Calculated properties

| formula | space group | system | experiment | theory | remark | result |
|---|---|---|---|---|---|---|
| Bi3 Sb1 Se1 Te5 | Pm | -1.6% uniaxial strain parallel to [100] | - | PBE+D3(BJ) | - | cell volume per atom 32.1 A^3/atom |
| GeSc2Se2Te2 | Imm2 | -1% uniaxial strain along [010] | - | DFT-PBEsol | - | calculated minimum direct band gap 0.218 eV |
| ordered Ge0.1Si0.9 | I-4 | - | - | GFN1-xTB (tight binding) | - | aggregate shear-wave velocity VS 4.324 km s⁻¹; θD from elastic constants 509.4 K |
| Na2SbNbO6 | P4/mmm | - | - | MACE-MPA-0 (machine-learned potential) | without LO-TO splitting | highest Γ-point phonon frequency 827 cm⁻¹ |
| zinc sulphide | P63mc | +0.75% uniaxial strain parallel to [0001] | unstrained ZnS (16-layer polytype, P63mc): volume = 19.78 Å³/atom (diffraction) | Stillinger-Weber (force field) | - | cell volume per atom 19.8 A^3/atom |
| Ga1 O6 Sc3 | R3 | +3.6% uniaxial strain parallel to [1-100] | - | DFT (LDA) | - | calculated band gap 4.12 eV |
| Ba1 Hf1 O9 Si3 | P-6c2 | +1.6% biaxial strain parallel to (0001) | - | PET-MAD-S 1.6 (machine-learned potential) | - | E(ε) − E(0) 3.747 meV atom⁻¹; mean in-plane stress (negative in compression) 2.622 GPa |
| Ge1 Mg1 N1 P1 | P3m1 | +1% uniaxial strain parallel to [11-20] | - | optB88-vdW | - | conduction-band effective mass 0.31 m₀ |
| C3 Nb1 Ti1 W1 | P3m1 | - | - | DFT (r2SCAN) | - | calculated band gap 0.00 eV |
| alpha-tin(II) pyrophosphate | - | -0.5% biaxial strain parallel to (001) | - | DFT-PBEsol | - | longest O–X distance (X = first-shell neighbor) 1.590 Å; out-of-plane strain normal to (001) 0.159 % |
| Cr1 K1 Se2 | R3m | - | - | DFT-PBEsol | - | cell volume per atom 22.8 A^3/atom |
| Mo3 S3 Se5 W1 | P3m1 | - | - | DFT (LDA) | doubtful: the gap is so narrow that the bands may be inverted | conduction-band effective mass 0.62 m₀ |
| Ca1 Ge1 H2 O4 | I-42d | - | - | DFT-PBEsol | - | cell volume per atom 10.2 A^3/atom |
| Ge2 Pb1 Si1 | P3m1 | - | - | DFT (r2SCAN) | - | minimum optical phonon frequency ω_min at the Γ point (imaginary modes negative) 31.37 cm⁻¹ |
| BiAlS3 | R3c | - | - | DFT-PBEsol | - | ε(0) 30.6 |
| BiTaO4 | C2/c | - | BiTaO4 (Pnna): volume = 13.72 Å³/atom (diffraction) | PW91 | - | cell volume per atom 13.6 A^3/atom |
| Ge4 Si1 Sn2 Zr1 | Cm | Cm ordering, 0% unlike pairs | - | PET-OMAD-S (machine-learned potential) | - | incompressibility 59 GPa |
| O2 Sn1 Zn1 | C2/m | - | - | DFT (LDA) | - | calculated minimum direct band gap 0.700 eV |
| Al4 Hg1 Mn2 Ni1 | Pmmm | cell parameters taken from Mn2NiZnAl4 | - | DFT-PBE | - | electronic density of states near the Fermi level (within about 0.2 eV) 0.509 states/eV per atom; spin polarisation of the electronic states near the Fermi level -26.26 %; max. atomic spin moment ms 2.240 μ_B |
| Cu2 Ge1 Pb1 S4 | I-4 | -1.2% biaxial strain parallel to (001) | - | WC | - | hole eff. mass (directional harmonic avg.) 0.802 m₀ |
| KO4Br | I41/a | - | KO4Br (Pnma): volume = 16.50 Å³/atom (diffraction) | DFT-PBE | - | cell volume per atom 17.8 A^3/atom |
| Cd6Se5Te | Cm | +2.25% biaxial strain in the (010) plane | - | Stillinger-Weber (force field) | - | cell volume per atom 29.5 A^3/atom |
| ZrGa2-type TiAl2 | - | +2.4% uniaxial deformation along [100], cell otherwise fixed | - | DFT-PBE | - | minimum optical phonon frequency ω_min at the Γ point (imaginary modes negative) 197.5 cm⁻¹ |
| ordered Ge0.5Si0.5O2 | F-43m | cell parameters taken from SnSiO4 | - | revPBE | - | calculated band gap 2.22 eV |
| mercury telluride | P3221 | pressure: 2 GPa | HgTe (F-43m) at ambient pressure: band gap = 0 eV (a semimetal, at an unstated temperature) | GLLB-SC | - | calculated band gap 0.78 eV |
| Hf2 O8 V1 W1 | C2/m | -1% biaxial strain parallel to (001) | - | MACE-MPA-0 (machine-learned potential) | - | cell volume per atom 12.2 A^3/atom |
| hawleyite (cadmium sulphide) | - | - | CdS (P63mc): melting point = 1500 °C, or 1773 K (approximate); CdS (wurtzite, zincblende): hole mass = 0.8 m_e (300 K) | DFT (r2SCAN) | - | hole eff. mass (directional harmonic avg.) 0.347 m₀; m.p. 1515 K |
| As1 Bi2 Sb3 Se4 Te5 | - | 2D sheet | - | HSE06@PBE | doubtful | electron affinity 4.15 eV |
| ordered W0.625Mo0.375 | P2 | pressure: 4 GPa | - | DFT-PBE | - | electronic density of states near the Fermi level (within about 0.2 eV) 0.504 states/eV per atom |
| F4 K1 Na1 Ni1 | I4mm | +2% uniaxial deformation along [110], cell otherwise fixed | - | PW91 | - | calculated band gap 0.83 eV |
| Cd5 Mg3 S7 Se1 | P3m1 | cell parameters taken from Mg3Zn5S7Se | - | HSE06@PBE | - | calculated minimum direct band gap 2.472 eV |
| Se1 Sn3 Te2 | C2/m | -1.6% uniaxial strain parallel to [010] | - | DFT-PBEsol | - | cell volume per atom 29.3 A^3/atom |